DFT results

fluorite HfO2, at 3 GPa
functional: PBE+SOC
cell volume per atom: 10.8 Å³ per atom
experimental value: HfO2 (Fm-3m) at ambient pressure: volume = 11.15 Å³/atom (diffraction)

Sn3Ge2SiN8 [Pm], -2% biaxial strain in the (001) plane
functional: DFT-PBEsol
strain energy: 8.250 meV/atom
half-trace of the in-plane stress tensor (compression negative): -4.579 GPa

LiHF2 [R-3m, no. 166]
functional: RPBE
calculated band gap: 7.99 eV

BiFeO3 [C2/m, no. 12]
functional: DFT-PBEsol
remark: not the ground state
magnetic moment: 0.65 μB per atom
experimental value: BiFeO3 (perovskite): saturation moment per atom = 0.01 μB (in a saturating field, 5 K, weak ferromagnetism of canted antiferromagnet, epitaxial film, SQUID magnetometry)

BaTiO3 [P63/mmc, no. 194]
functional: DFT-PBE
formation energy: -2.95 eV atom⁻¹
experimental value: BaTiO3 (P4mm): formation enthalpy = -1659.8 kJ/mol (298 K)

SnGeSi2O8 [C2, no. 5]
functional: HSE06@PBE
calculated lowest direct band-gap energy E_dir: 5.252 eV

Pb4SnSe5 [I4/mmm, no. 139]
functional: DFT-PBEsol
formation energy: -0.52 eV atom⁻¹

BaSr2Zr3O9 [P-3m1, no. 164]
functional: DFT-r2SCAN
lowest optical phonon frequency at Γ (imaginary shown as negative): -127.5 1/cm

K3CuCr2O8 [P-3m1, no. 164]
functional: DFT-PBEsol
remark: doubtful
hole eff. mass (directional harmonic avg.): 5.892 m_e

Ba2TiOF6 [Cc]
functional: optB86b-vdW
remark: doubtful
hole eff. mass (directional harmonic avg.): 1.536 m_e

MgCdZn2S4 [P3m1, no. 156], -3% uniaxial strain along [0001], other dimensions held
functional: GLLB-SC
average electron effective mass: 0.22 m_e

AgCu2Sn [Amm2, no. 38], -1.5% biaxial strain in the (100) plane
functional: PET-MAD-S 1.6 (machine-learned potential)
cell volume per atom: 15.5 Å³ per atom

LuScO3 [R3m, no. 160], +1.5% uniaxial strain along [0001]
functional: DFT-PBEsol
lowest optical phonon frequency at Γ (imaginary shown as negative): 117.8 1/cm

Co2GeSi [P4/mmm]
functional: DFT-PBE
DOS within ~0.2 eV of EF: 0.535 states/eV per atom
mean Fermi velocity ⟨vF⟩: 3.914 10⁵ m/s
spin polarization around the Fermi energy: -5.74 %
maximum spin magnetic moment on a single atom: 0.434 μ_B

cubic SrTiO3 [Pm-3m]
functional: GW (G0W0 from PBE)
calculated band gap: 3.42 eV
experimental value: band gap = 3.2 eV (bulk)

Ag2CuSn [P3m1, no. 156], at 8 GPa
functional: DFT-r2SCAN
volumetric change: -7.576 %

LiScBr4 [Cmmm, no. 65]
functional: SevenNet-0+D3(BJ) (machine-learned potential)
cell volume per atom: 26.7 Å³ per atom

TaAl2 [Fm-3m, no. 225]
functional: DFT-PBE
remark: doubtful
DOS within ~0.2 eV of EF: 1.068 states/eV per atom

ZrSnSe4, sheet, +1.6% biaxial strain in its plane
functional: DFT-PBE
DOS within ~0.2 eV of EF: 0.198 states/eV per atom

Pb3ZrTi2O9 [Pm, no. 6], +2.25% biaxial strain in the (001) plane
functional: revPBE
remark: doubtful
average electron effective mass: 1.06 m_e

ZrS2 [P-3m1, no. 164], -2.25% biaxial strain in the (0001) plane, other dimensions held
functional: DFT-r2SCAN
calculated band gap: 0.79 eV
experimental value: unstrained ZrS2 (P-3m1): band gap = 1.7 eV

NiS [P42/mmc, no. 131]
functional: DFT (LDA)
cell volume per atom: 14.8 Å³ per atom
experimental value: NiS (R3m): volume = 14.02 Å³/atom (diffraction)

MgInAlO4 [R3m, no. 160], +2% uniaxial strain along [1-100], other dimensions held
functional: MACE-MPA-0 (machine-learned potential)
strain energy: 3.298 meV/atom
uniaxial tensile stress (negative in compression): 4.499 GPa

zinc-blende InP, +2% biaxial strain in the (001) plane, other dimensions held
functional: PBE0@PBE
calculated band gap: 1.69 eV
experimental value: unstrained InP (F-43m): band gap = 1.34 eV (298 K)

NiSi [Pmmn, no. 59]
functional: DFT-PBEsol
length of lattice vector a: 2.945 Å
length of lattice vector b: 3.281 Å
c-axis lattice parameter: 4.678 Å
D_calc: 6.376 g/cm^3
mean nearest-neighbour distance: 2.334 Å
shortest center-to-vertex distance in the Ni coordination polyhedron: 2.334 Å
experimental value: a = 3.021 Å (synchrotron powder XRD, on the paper's own axes); NiSi (Pnma): density = 5.927 g/cm³ (X-ray)

Ti3SiO8 [C2/m, no. 12]
functional: DFT-PBE
hole eff. mass (directional harmonic avg.): 2.314 m_e

ScTaO4 [Pnc2, no. 30], -1.6% uniaxial strain along [001]
functional: DFT-PBEsol
strain energy: 1.596 meV/atom
uniaxial tensile stress (negative in compression): -2.803 GPa

19H-SiC [P3m1], +2.25% biaxial strain in the (11-20) plane
functional: DFT-r2SCAN
remark: doubtful
strain energy: 18.09 meV/atom

CsKF2 [P4/mmm, no. 123]
functional: DFT-PBE
calculated lowest direct band-gap energy E_dir: 5.107 eV

Hf2Ti3B2C3 [Cm]
functional: DFT-r2SCAN
calculated band gap: 0.00 eV

rutile NbO2
functional: DFT-r2SCAN
DOS within ~0.2 eV of EF: 0.475 states/eV per atom

Sr2YTaO6 [Amm2]
functional: DFT-PBEsol
calculated band gap: 2.33 eV
experimental value: Sr2YTaO6 (P21/c): band gap = 4.7 eV (powder, diffuse reflectance)